naquite (iron monosilicide) ((111) plane strained biaxially by -0.5%) was studied in GGA-PBE, where its a equals 4.437 angstrom, its theoretical density equals 6.382 g/cm3, its mean distance to the closest neighbouring atom equals 2.273 angstrom, its shortest Si nearest-neighbour distance equals 2.270 angstrom, its longest Si bond length in the first coordination shell equals 2.763 angstrom and its out-of-plane strain normal to (111) equals 0.280 %. Measurements on unstrained FeSi (P213) find a density of 6.1 g/cm³. Measurements on unstrained FeSi (cubic, P213) find a = 4.49 Å.
tetragonal Fe5B2Si (I4/mcm) ((001) plane strained biaxially by -2.4%) was studied in AM05, where its magnetic moment equals 1.0 Bohr magnetons per atom. When unstrained Fe5B2Si (tetragonal Cr5B3 type, I4/mcm) is measured, the saturation moment per atom is 1.133 μB (ceramic, 5 K, SQUID magnetometry).
hexagonal HfSiC2 (P6_3mc) ((0001) plane strained biaxially by +0.8%) was studied in optB88-vdW, where its orientationally averaged effective hole mass (harmonic average) equals 0.489 m0.
Within vdW-DF-C09, tetragonal chromium(III) tantalate (I4_1md) ((110) plane strained biaxially by +2.4%) is found to have a magnetic moment of 0.5 Bohr magnetons per atom.